Simulation summary

Ca7Ge3N2 (space group Cmmm); r²SCAN; shear modulus: 38.9 GPa; elastic modulus (E): 93.9 GPa; transverse contraction ratio: 0.21; calculated density: 3.28 g/cm³; bulk modulus (K): 52.6 GPa; universal anisotropy index A^U: 0.17
PbBe2(BO3)2 (space group P-1); r2SCAN shifted to the HSE06 gap; lowest photon energy with direct absorption coefficient α_dir ≥ 1 μm⁻¹: 5.25 eV; computed absorption edge offset above E_g: 0.36 eV; lowest photon energy with direct absorption coefficient α_dir ≥ 10 μm⁻¹: 5.36 eV; direct optical absorption coefficient α at λ = 589 nm: 0.00 per μm; ideal solar cell efficiency η (thickness L = 0.5 μm, direct absorption): 0.0 %
Ba6Y2Ga4O15 (space group P2/c); r²SCAN; volume per atom: 16.3 Å^3/atom
Zr6PdAu5 (space group C2/m); r²SCAN; computed band gap: 0.00 eV
Ni4Pd3Pt2 (space group C2/m); r²SCAN; average Bader volume of Ni: 10.5 Å³; average Bader volume of Pd: 14.6 Å³; average Bader volume of Pt: 17.1 Å³
allabogdanite (Fe2P) (space group Pnma); r²SCAN; shear modulus: 105 GPa; elastic modulus (E): 271 GPa; transverse contraction ratio: 0.29; calculated density: 7.12 g/cm³; bulk modulus (K): 209 GPa; universal anisotropy index A^U: 0.09 [lab value: density = 6.86 g/cm³ (allabogdanite); Fe2P (P-62m): bulk modulus = 165 GPa (powder)]
InHCl (space group I4/mmm); r2SCAN+rVV10 shifted to the HSE06 gap; long-wavelength refractive index: 2.07; high-frequency dielectric constant: 4.30; 589 nm refractive index: 2.20; optical anisotropy Δn in the long-wavelength limit: 0.026; birefringence at a wavelength of 589 nm: 0.046; V_d: 12
Zr3C2Bi (space group P6_3/mmc); r²SCAN; imaginary part of the interband dielectric function at 3 eV: 13; imaginary part of the interband dielectric function at 5 eV: 10
YBiTeO6 (space group P-31c); r²SCAN; V_zz(Te): 2.35 ×10²¹ V/m²; (V_xx − V_yy)/V_zz at the Te site: 0.00; V_zz(O): 11.5 ×10²¹ V/m²; (V_xx − V_yy)/V_zz at the O site: 0.36; abs(C_Q) for O: 7.14 MHz; highest pure quadrupole resonance frequency of oxygen: 2.09 MHz
Cs2PuI4Cl2 (space group C2/m); r2SCAN+U; volume per atom: 43.2 Å^3/atom
Ir2SnGe (space group Pmmn); r²SCAN; imaginary part of the interband dielectric function at 0.5 eV: 19; imaginary part of the interband dielectric function at 0.75 eV: 9.6; imaginary part of the interband dielectric function at 1 eV: 18; imaginary part of the interband dielectric function at 1.25 eV: 26; imaginary part of the interband dielectric function at 1.5 eV: 25; imaginary part of the interband dielectric function at 2 eV: 17
LaRhPtGe2 (space group P4/nmm); r²SCAN; C11: 217 GPa; C12: 91.2 GPa; C13: 114 GPa; C33: 190 GPa; C44: 67.4 GPa; C66: 58.5 GPa